Crystal & Symmetry & System & lab value & Functional & Remark & Result \\
\hline
ordered Ta0.5Nb0.5As0.5P0.5 & Imm2 & 7.5 GPa & - & DFT-LDA & - & density of states within about 0.2 eV of the Fermi level 0.152 states/eV per atom \\
Se & Pm-3m & (001)-plane biaxial strain: +3.6% & unstrained Se (P21/c): volume = 30.28 Å³/atom (diffraction) & MACE-MPA-0 (machine-learned potential) & - & volume 24.4 Å³ per atom \\
SrO & P4/nmm & - & - & PBE+D3(BJ) & doubtful: the cell is unstable against strain in DFT & elastic constant C11 -33.75 GPa; elastic constant C12 250.3 GPa; elastic constant C13 -13.63 GPa; elastic constant C33 69.81 GPa; elastic constant C44 4.49 GPa \\
SnPtSe4 & P2/m & (100)-plane biaxial strain: -0.5% & - & r2SCAN+D3(BJ) & - & longest distance from Sn to its first shell of neighbours 2.700 Å; strain normal to the (100) plane 0.715 % \\